crystal & space group & experimental value & theory & result \\
\hline
perovskite lutetium nickelate & Pnma, No. 62 & LuNiO3 (P21/c): volume = 10.31 Å³/atom (diffraction) & r²SCAN & average volume per atom 10.2 Å3/atom \\
monoclinic Ag$_{3}$F$_{5}$ & C2/m, No. 12 & - & r²SCAN & calculated density 5.84 g/cm3; energy above the lowest-energy combination of other phases 17 meV atom⁻¹; E$_{coh}$ per atom 2.88 eV per atom; Fermi-level density of states 0.28 per eV per atom \\
Cu3Au-type ZrIr$_{3}$(110) & - & - & r²SCAN & work function 4.39 eV \\
rhombohedral Mn$_{4}$Co$_{11}$Ge$_{5}$ & R-3m, No. 166 & - & r²SCAN & largest local moment 3.29 μB; saturation magnetisation μ_0M_s 1.31 T; modulus of the electron spin polarization P(E$_{F}$) 26 %; E(lowest non-FM order) − E(FM) 27 meV per magnetic atom \\
hexagonal SnTaS$_{2}$ & P6$_{3}$/mmc, No. 194 & density = 7.31 g/cm³ (density from cell, neutron powder diffraction) & r²SCAN & calculated density 7.19 g/cm3; energy above the lowest-energy combination of other phases 1 meV atom⁻¹; E$_{coh}$ per atom 5.19 eV per atom; Fermi-level density of states 0.25 per eV per atom \\
hexagonal titanium monosulfide (TiS) & P-6m2, No. 187 & - & r2SCAN+DMFT at 600 K with a fixed double counting, paramagnetic & DMFT gap in the paramagnetic phase 0.0 eV; ratio of the DMFT effective mass to the band mass 1.19; DMFT local moment μ$_{loc}$ (instantaneous) 1.563 μB; DMFT persistent local moment 0.05 μB \\
BaMo3O10 & P21/c & - & r²SCAN & net spin moment 0.00 Bohr magnetons per atom \\
Mg5VO6 & C2/m & - & r2SCAN+U & shear modulus of elasticity 129 GPa; Young's modulus 309 GPa \\
cubic Ba$_{2}$NiUO$_{6}$ & Fm-3m, No. 225 & - & r2SCAN+U & K$_{0}$ 125 GPa \\
cubic Nb$_{6}$NiRh & Pm-3, No. 200 & - & r2SCAN+DMFT at 600 K with a fixed double counting, paramagnetic & DMFT gap in the paramagnetic phase 0.0 eV; ratio of the DMFT effective mass to the band mass 1.16; Sommerfeld parameter γ per f.u. in dynamical mean-field theory (DMFT) 12.2 mJ/(mol K²); largest single-axis instantaneous local moment from dynamical mean-field theory 1.72 μB; largest screened local moment along one axis from paramagnetic DMFT 0.10 μB \\
BeZnSi2P4 & I-4 & - & r²SCAN & calculated density 2.97 g/cm3; energy above the lowest-energy combination of other phases 10 meV atom⁻¹; E$_{coh}$ per atom 3.94 eV per atom \\
hexagonal Pt$_{2}$Si$_{3}$(0001) & P6$_{3}$/mmc, No. 194 & - & r²SCAN & surface energy 1.29 J m⁻² \\
hexagonal Ti$_{10}$Si$_{3}$As$_{3}$(10-10) & P-62m, No. 189 & - & r²SCAN & surface energy 1.90 J m⁻² \\
monoclinic barium pyroborate (Ba$_{2}$B$_{2}$O$_{5}$) & P2$_{1}$/c, No. 14 & - & r²SCAN & calculated density 4.38 g/cm3; energy above the lowest-energy combination of other phases 4 meV atom⁻¹; E$_{coh}$ per atom 6.38 eV per atom \\
cubic Fe$_{3}$PtN & Pm-3m, No. 221 & - & r²SCAN & shear modulus of elasticity 75 GPa; Young's modulus 202 GPa \\
trigonal barium calcium tantalate (Ba$_{3}$CaTa$_{2}$O$_{9}$) & P-3m1, No. 164 & - & r²SCAN & net spin moment 0.00 Bohr magnetons per atom \\
CoF2 & P42/mnm & volume = 11.69 Å³/atom (diffraction) & HSE06 & average volume per atom 11.8 Å3/atom \\
MnPtF6 & R-3 & volume = 13.30 Å³/atom (diffraction) & r2SCAN+U & average volume per atom 13.2 Å3/atom \\
YNi3 & R-3m & - & r²SCAN & enthalpy of formation -0.35 eV per atom \\
Mn3GeO6 & R3 & - & r2SCAN+U & calculated density 5.33 g/cm3; energy above the lowest-energy combination of other phases 25 meV atom⁻¹ \\
Ni2InSbO6 & R3 & - & r²SCAN & computed E$_{g}$ 1.38 eV \\
spinel CuTi$_{2}$S$_{4}$(310) & - & - & PBEsol & work function 5.20 eV \\
AgO & P42/mmc & AgO (P21/c): density = 7.5 g/cm³ (298 K) & r²SCAN & calculated density 7.08 g/cm3; energy above the lowest-energy combination of other phases -32 meV atom⁻¹; E$_{coh}$ per atom 3.01 eV per atom; Fermi-level density of states 0.42 per eV per atom \\
rhombohedral BiMg$_{2}$FeO$_{6}$ & R3, No. 146 & - & HSE06 & computed lowest direct bandgap 2.69 eV \\